DFT results

According to PBEsol, ZrSe2 (Fm-3m) (remark: doubtful) has a density of states within about 0.2 eV of the Fermi level of 0.523 states/eV per atom. According to r2SCAN, CaCO3 (Pnma, no. 62) (+2.4% biaxial strain parallel to (001)) has a lattice constant a of 6.760 Å, a lattice constant b of 8.721 Å, a lattice constant c of 4.274 Å, a density of 2.638 g/cm³, a mean distance to the nearest neighbour of 1.508 Å and a shortest distance from O to its first shell of neighbours of 1.282 Å. In the lab, CaCO3 (Pnma) shows a = 5.74, b = 4.961, c = 7.967 Å (diffraction, on the paper's own axes). In the lab, unstrained CaCO3 (aragonite, Pnma) shows a density of 2.93 g/cm³ (mineral specific gravity). At the r2SCAN level, the hafnium zirconium tin sulfide Hf2ZrSnS8 (R3m, no. 160) (remark: doubtful: it includes the strain energy of another functional's geometry) shows an energy of formation of -1.13 eV/atom. According to PBE, the lanthanum lutetium niobium oxide La2LuNbO7 (Ama2, no. 40) (remark: doubtful) has a mean electron mass of 2.17 m_e. At the r2SCAN level, intermetallic NaMgNdHg (F-43m, no. 216) (remark: not the ground state) shows a net moment of 1.13 μB/atom. At the PBE level, the thulium lanthanum iron silicide Tm4LaFe10Si10 (I4/mmm, no. 139) shows a lattice constant a of 3.958 Å and a lattice constant c of 47.82 Å. According to PBEsol, collapsed tetragonal Fe2CaAs2 (-2.4% biaxial strain parallel to (110)) has a density of states within about 0.2 eV of the Fermi level of 0.484 states/eV per atom, an energy relative to the unstrained cell of 13.41 meV/atom and a mean in-plane stress, positive in tension of -5.854 GPa. According to PBE, K2Te (Fm-3m) (+3.6% shear strain between [001] and [110]) (remark: without LO-TO splitting) has a top optical phonon of 108 cm-1. According to MACE-MPA-0 (machine-learned potential), Co4Mn2PdNiO8 (C2/m, no. 12) has a shear modulus (Hill average) of 39.47 GPa and a Young's modulus (Hill average) of 108.5 GPa. At the WC level, BiSbAs2O10 (P-1, no. 2) (+2% biaxial strain parallel to (100)) shows a volume of 14.6 Å³/atom. At the GFN1-xTB (tight binding) level, ordered InP0.6As0.2Sb0.2 (R3m, no. 160) (remark: without LO-TO splitting) shows a top optical phonon of 341 cm-1. According to PW91, KNaZn2F6 (Fm-3m) (+3% uniaxial strain along [001], other dimensions held) has an energy relative to the unstrained cell of 4.916 meV/atom and a uniaxial stress, positive in tension of 3.660 GPa.